DFT-HSE06 run on tetragonal Pb2ZrTiO6 (PZT 50/50) in I4mm, tetragonal finished: volume = 13.6 Å³/atom
r²SCAN+rVV10 run on NaAlSiO4 in Pca21 finished: volume = 12.9 Å³/atom; vs expt.: volume 13.26 Å³/atom (diffraction)
DFT-HSE06 run on trigonal PtZnTeO6 in P312, trigonal finished: volume = 11.3 Å³/atom
DFT-r2SCAN run on tetragonal BiAg2PdMg4 in P4/mmm, tetragonal finished: volume = 19.4 Å³/atom
DFT-r2SCAN run on tetragonal ZnBePt2 in P4/mmm, tetragonal finished: volume = 12.8 Å³/atom
DFT-PBEsol run on tetragonal Co4SrLiP4 in P4/mmm, tetragonal finished: volume = 13.9 Å³/atom
DFT-r2SCAN run on trigonal AlPbIO6 in P312, trigonal finished: volume = 13.5 Å³/atom
r²SCAN+rVV10 run on ThSe2Cl2 in P-1 finished: volume = 30.2 Å³/atom
r²SCAN+rVV10 run on triclinic Zr2HS3Cl3 in P1, triclinic finished: volume = 23.9 Å³/atom
optB86b-vdW run on tetragonal CdK2I2F2 in I4/mmm, tetragonal finished: volume = 26.6 Å³/atom
r²SCAN+rVV10 run on cubic NdRbO2 in Fd-3m, cubic, no spin finished: volume = 18.2 Å³/atom; vs expt.: NdRbO2 (R-3m): volume 18.70 Å³/atom (diffraction)
DFT-r2SCAN run on cubic Cu4Li7Si4 in P-43m, cubic finished: volume = 12.7 Å³/atom
rev-vdW-DF2 run on monoclinic AuBrCl2 in C2/c, monoclinic finished: volume = 27.6 Å³/atom
DFT-r2SCAN run on monoclinic NaGe (sodium germanide) in C2/c, monoclinic finished: volume = 24.6 Å³/atom
optB86b-vdW run on orthorhombic PbCaBr4 in Fdd2, orthorhombic finished: volume = 34.2 Å³/atom
DFT-r2SCAN run on NiAs-type titanium monoselenide finished: volume = 18.1 Å³/atom; vs expt.: volume 17.06 Å³/atom (diffraction)
r²SCAN+rVV10 run on BeP2O6 in C2/m finished: volume = 15.3 Å³/atom; vs expt.: BeP2O6 (P21/c): volume 11.51 Å³/atom (diffraction)
r²SCAN+rVV10 run on KY2InTe4 in R-3m finished: volume = 34.1 Å³/atom
DFT-r2SCAN run on hexagonal AlLi4B6 in P-6m2, hexagonal finished: volume = 10.9 Å³/atom
DFT-PBEsol run on tetragonal MgLa2Si2 in P4/mbm, tetragonal finished: volume = 24.5 Å³/atom
DFT-r2SCAN run on rhombohedral WAlO3F3 in R3, rhombohedral finished: volume = 12.6 Å³/atom
HSE06+D3 run on CdAlCl4 in P-3 finished: volume = 26.8 Å³/atom
DFT-r2SCAN run on ullmannite-type NiSbSe finished: volume = 18.9 Å³/atom; vs expt.: volume 18.79 Å³/atom (diffraction)
DFT-HSE06 run on orthorhombic Ga3SbP2 in Imm2, orthorhombic finished: volume = 22.9 Å³/atom
r²SCAN+rVV10 run on hexagonal SrLiP in P63/mmc, hexagonal finished: volume = 22.0 Å³/atom
r²SCAN+rVV10 run on NaLi2NiGe3 in Cmcm finished: volume = 18.7 Å³/atom
DFT-r2SCAN run on tetragonal RuYSiH in P4/nmm, tetragonal finished: volume = 14.9 Å³/atom
DFT-r2SCAN run on cubic SnPdMgLi in F-43m, cubic finished: volume = 16.9 Å³/atom; vs expt.: volume 16.54 Å³/atom (diffraction)
r²SCAN+rVV10 run on rhombohedral TbOCl (terbium oxychloride) in R-3m, rhombohedral finished: volume = 19.4 Å³/atom
DFT-r2SCAN run on tetragonal ZnK2SiO4 in I-4, tetragonal finished: volume = 14.4 Å³/atom
DFT-r2SCAN run on monoclinic CaSrAs2O7 in P21/c, monoclinic finished: volume = 15.3 Å³/atom
r²SCAN+rVV10 run on monoclinic ScAu2YO4 in P2/m, monoclinic finished: volume = 14.9 Å³/atom